DFT results

Fe3O5 (space group Ima2) | DFT-r2SCAN (remark: the magnetic order is undecided) | largest atomic moment 3.68 μB | magnetisation 0.00 T | size of the spin polarisation at Fermi level 0.00 % | lead of parallel spins over the best other order -343 meV per magnetic atom
monoclinic CuO2V (space group C2/m) | r²SCAN+U (remark: the magnetic order is undecided) | largest atomic moment 1.52 μB | magnetisation 0.00 T
CsCoMn2O6 (space group P63/mcm) | r²SCAN+U (remark: the magnetic order is undecided) | largest atomic moment 2.67 μB | magnetisation 0.47 T | lead of parallel spins over the best other order 0.0 meV per magnetic atom
orthorhombic CuGe2O6Pb (space group Pbca) | r²SCAN+U (remark: the magnetic order is undecided) | largest atomic moment 0.73 μB | magnetisation 0.00 T | lead of parallel spins over the best other order 0.0 meV per magnetic atom
CaMnGe (space group P4/nmm) | DFT-r2SCAN | largest atomic moment 3.91 μB | magnetisation 0.00 T | lead of parallel spins over the best other order -320 meV per magnetic atom; vs lab value: ordered moment 3.34 μB (for Mn, by neutron diffraction, where another study found 3.8 μB)
triclinic CrLi2O8W2 (space group P-1) | r²SCAN+U (remark: the magnetic order is undecided) | largest atomic moment 2.49 μB | magnetisation 0.34 T | lead of parallel spins over the best other order 0.0 meV per magnetic atom
monoclinic BiO12SmV2W2 (space group Pc) | r²SCAN+U (remark: 4f moments left out) | largest atomic moment 1.48 μB | magnetisation 0.21 T | lead of parallel spins over the best other order 2 meV per magnetic atom
orthorhombic PtS2Y4 (space group Cmcm) | r²SCAN+rVV10 (remark: the magnetic order is undecided) | largest atomic moment 0.04 μB | magnetisation 0.03 T | size of the spin polarisation at Fermi level 6 %